Calculated properties

Mn3Co3Pt2 (P4mm), -1.2% uniaxial strain along [110]; DFT-PBE (remark: not the ground state); ⟨ε_⊥⟩: 0.340 %
BiSbSeTe2 (R3m), +2.4% uniaxial deformation along [0001]; PBE+D3(BJ); lattice parameter a: 4.218 Å; cell length c: 30.09 Å; ρ: 7.142 g/cm³; average distance from each atom to its closest neighbor: 3.017 Å; minimum distance from Bi to its nearest neighbors: 3.043 Å; first-shell Bi bond distance (max.): 3.073 Å
Sr2SnHfO6 (P4/mmm); DFT-PBE; heat of formation: -2.76 eV per atom
ω-zirconium (P6/mmm); DFT-PBEsol; volume per atom: 22.1 Å³/atom; vs lab value: Zr (Im-3m): volume 23.72 Å³/atom (diffraction)
AlBP2 (P-3m1); r²SCAN+rVV10; volume per atom: 13.8 Å³/atom
GeZrO4 (P-4m2); DFT-PBEsol; volume per atom: 10.6 Å³/atom; vs lab value: GeZrO4 (I41/a): volume 10.41 Å³/atom (diffraction)
CoNi2Cu2 (R3m), +0.5% biaxial strain in the (0001) plane; EAM (force field); energy difference ΔE with respect to the unstrained lattice: 0.572 meV/atom; average in-plane normal stress (+ tensile, − compressive): 1.594 GPa
Ba2SnZrO6 (P4/mmm); DFT-HSE06; computed band-gap energy: 3.84 eV; vs lab value: BaZr0.5Sn0.5O3 (alloy, Pm-3m): band gap 4.2 eV (UV-vis diffuse reflectance at room temperature)